{"compound": "monoclinic V2O3", "method": "r2SCANh", "total magnetic moment per atom [μB per atom]": 0.00}
{"compound": "CrZn3P4", "space_group": "P-1, triclinic", "method": "r2SCAN+rVV10", "total magnetic moment per atom [μB per atom]": 0.00}
{"compound": "Mg2CrAu", "space_group": "P4/mmm, tetragonal", "method": "r²SCAN", "total magnetic moment per atom [μB per atom]": 0.36}
{"compound": "FeHf2ZrN5", "space_group": "P63/mmc, hexagonal", "method": "r²SCAN", "total magnetic moment per atom [μB per atom]": 0.00}
{"compound": "Zn3FeO4", "space_group": "P21", "method": "r2SCAN+U", "total magnetic moment per atom [μB per atom]": 0.00}
{"compound": "FeBe2B2", "space_group": "C2/m, monoclinic", "method": "r²SCAN", "total magnetic moment per atom [μB per atom]": 0.00}
{"compound": "ZrFe5Ge", "space_group": "Pmma, orthorhombic", "method": "r²SCAN", "remark": "the magnetic order is undecided", "total magnetic moment per atom [μB per atom]": 1.80}
{"compound": "MgIr2Si4O12", "space_group": "P-1, triclinic", "method": "r2SCAN+rVV10", "total magnetic moment per atom [μB per atom]": 0.00}
{"compound": "Mn4AsPo2", "space_group": "I4/mmm, tetragonal", "method": "r²SCAN", "total magnetic moment per atom [μB per atom]": 0.00}
{"compound": "Na5Cd2InZr2O10", "space_group": "C2, monoclinic", "method": "HSE", "total magnetic moment per atom [μB per atom]": 0.00}
{"compound": "NbCoC", "space_group": "P4/nmm", "method": "r²SCAN", "total magnetic moment per atom [μB per atom]": 0.00}
{"compound": "OsS2", "space_group": "Pnnm, orthorhombic", "method": "r2SCAN+rVV10", "total magnetic moment per atom [μB per atom]": 0.00}
{"compound": "Fr2KSb", "space_group": "P4/nmm", "method": "r2SCAN+rVV10", "total magnetic moment per atom [μB per atom]": 0.00}
{"compound": "Sc3Se3S", "space_group": "C2/c, monoclinic", "method": "r2SCAN+rVV10", "total magnetic moment per atom [μB per atom]": 0.00}
{"compound": "HfNiAs2", "space_group": "P4/nmm, tetragonal", "method": "r2SCAN+rVV10", "total magnetic moment per atom [μB per atom]": 0.00}
{"compound": "NbSnSb", "space_group": "Fmmm, orthorhombic", "method": "r²SCAN", "total magnetic moment per atom [μB per atom]": 0.00}
{"compound": "Li2FeF4", "space_group": "Cmcm", "method": "r2SCAN+U", "total magnetic moment per atom [μB per atom]": 0.00}
{"compound": "RbFeSe2", "space_group": "C2/c", "method": "r²SCAN", "total magnetic moment per atom [μB per atom]": 0.00}
{"compound": "Tb6OsO12", "space_group": "R-3", "method": "r²SCAN", "remark": "4f moments left out; the magnetic order is undecided", "total magnetic moment per atom [μB per atom]": 0.11}
{"compound": "CoS2", "space_group": "P63/mmc, hexagonal", "method": "r²SCAN", "total magnetic moment per atom [μB per atom]": 0.33, "experiment": "CoS2 (cubic pyrite, Pa-3): saturation moment per atom 0.3167 μB (single crystal, 2 K, SQUID magnetometry)"}
{"compound": "YInHfTe5", "space_group": "P3", "method": "r2SCAN+rVV10", "total magnetic moment per atom [μB per atom]": 0.00}
{"compound": "AgI", "space_group": "Fm-3m", "method": "r²SCAN", "total magnetic moment per atom [μB per atom]": 0.00}
{"compound": "Co2NiB2", "space_group": "Cmmm, orthorhombic", "method": "r²SCAN", "total magnetic moment per atom [μB per atom]": 0.37}
{"compound": "Lu2Fe9B", "space_group": "P6/mmm, hexagonal", "method": "r²SCAN", "total magnetic moment per atom [μB per atom]": 1.68}
{"compound": "SiO2", "space_group": "C2/m, monoclinic", "method": "r²SCAN", "total magnetic moment per atom [μB per atom]": 0.00}
{"compound": "SiSe3", "space_group": "P21/c, monoclinic", "method": "r2SCAN+rVV10", "total magnetic moment per atom [μB per atom]": 0.00}
{"compound": "ZnGa2SiS6", "space_group": "Pnc2, orthorhombic", "method": "r2SCAN+rVV10", "total magnetic moment per atom [μB per atom]": 0.00}
{"compound": "SnSb2Se3S", "space_group": "Immm", "method": "r2SCAN+rVV10", "total magnetic moment per atom [μB per atom]": 0.00}
{"compound": "Sr3MnO5", "space_group": "Immm, orthorhombic", "method": "r2SCAN+U", "total magnetic moment per atom [μB per atom]": 0.00}
{"compound": "Lu5Cu3O12", "space_group": "P1", "method": "r2SCAN+U", "total magnetic moment per atom [μB per atom]": 0.00}
{"compound": "BaSr2Mn4Hg2As4", "space_group": "I4/mmm, tetragonal", "method": "r²SCAN", "total magnetic moment per atom [μB per atom]": 0.00}
{"compound": "MgAu2S2", "space_group": "P-1, triclinic", "method": "r2SCAN+rVV10", "total magnetic moment per atom [μB per atom]": 0.00}